{"formula": "trigonal In2ZrF6", "sg": "P-3m1", "case": "-1.2% isotropic strain within the (0001) plane", "xc": "r2SCAN+rVV10", "out-of-plane strain normal to (0001) [%]": 1.137}
{"formula": "tetragonal ordered Mg0.5Cd0.5S", "sg": "I-42d", "xc": "MACE-MPA-0 (machine-learned potential)", "volume per atom [Å^3/atom]": 24.6}
{"formula": "tetragonal Ag2CdVTe4", "sg": "I-42m", "case": "-1.5% uniaxial deformation along [001]", "xc": "SevenNet-0 (machine-learned potential)", "ΔE vs. the undeformed cell [meV/atom]": 0.286, "uniaxial stress (tension positive) [GPa]": -0.188}
{"formula": "tetragonal NaLi2BN2", "sg": "I4/mmm", "xc": "HLE17", "remark": "doubtful", "reciprocal of the direction-averaged inverse hole effective mass [m₀]": 1.313}
{"formula": "HfZr3C", "sg": "Pm-3m", "xc": "r2SCAN", "ρ_calc [g/cm3]": 7.842, "average nearest-neighbour interatomic distance [Å]": 2.499, "cell length a [Å]": 4.615, "mean distance between the carbon site and the 6 closest atoms [Å]": 2.307}
{"formula": "orthorhombic Ge2CN4", "sg": "Aea2", "case": "same cell size and shape as Si2CN4", "xc": "r2SCAN", "remark": "without LO-TO splitting", "highest phonon wavenumber at q = 0 (without LO–TO splitting) [cm^-1]": 2256}
{"formula": "tetragonal PdAu3", "sg": "I4/mmm", "xc": "SCAN", "E_form [eV/atom]": -0.10, "expt.": "PdAu3 (alloy, Fm-3m): formation enthalpy = -32 kJ/mol (298 K, direct reaction calorimetry)"}
{"formula": "monoclinic In4AlSb3P2", "sg": "Cm", "case": "+1% isotropic strain within the (001) plane", "xc": "optB86b-vdW", "volume per atom [Å^3/atom]": 30.5}
{"formula": "orthorhombic LaMoN3", "sg": "Pmc2_1", "xc": "r2SCAN", "d_max from Mo to its first coordination shell [Å]": 2.007}
{"formula": "AuRh", "sg": "P-6m2", "case": "on the lattice of IrRh", "xc": "MACE-MPA-0 (machine-learned potential)", "lowest optical-branch frequency at the BZ center (negative for an imaginary mode) [cm^-1]": 105.3}
{"formula": "rhombohedral BTO", "case": "4 GPa", "xc": "GW (G₀W₀@PBE)", "calculated electronic band gap [eV]": 3.56, "expt.": "BaTiO3 (P4mm) at ambient pressure: band gap = 3.1 eV (bulk)"}
{"formula": "tetragonal RbNaS", "sg": "P4/nmm", "case": "+0.5% uniaxial deformation along [001]", "xc": "r2SCAN", "volume per atom [Å^3/atom]": 27.8, "expt.": "unstrained RbNaS (P4/nmm): volume = 27.78 Å³/atom (diffraction)"}
{"formula": "SrCa5Te6", "sg": "C2/m", "xc": "optB86b-vdW", "volume per atom [Å^3/atom]": 32.5}
{"formula": "orthorhombic Y2PtAu", "sg": "Amm2", "xc": "HSE06", "density of electronic states g(E) within roughly 0.2 eV on either side of the Fermi level [states/eV per atom]": 0.510, "average band velocity magnitude at EF [10⁵ m/s]": 5.516}
{"formula": "tetragonal gallium(III) nitride", "sg": "P4_2/mnm", "xc": "r2SCAN", "volume per atom [Å^3/atom]": 12.0, "expt.": "GaN (P63mc): volume = 11.52 Å³/atom (diffraction)"}
{"formula": "orthorhombic CdSnS2", "sg": "Pmc2_1", "case": "same cell size and shape as PbSnS2", "xc": "rev-vdW-DF2", "calculated electronic band gap [eV]": 0.00}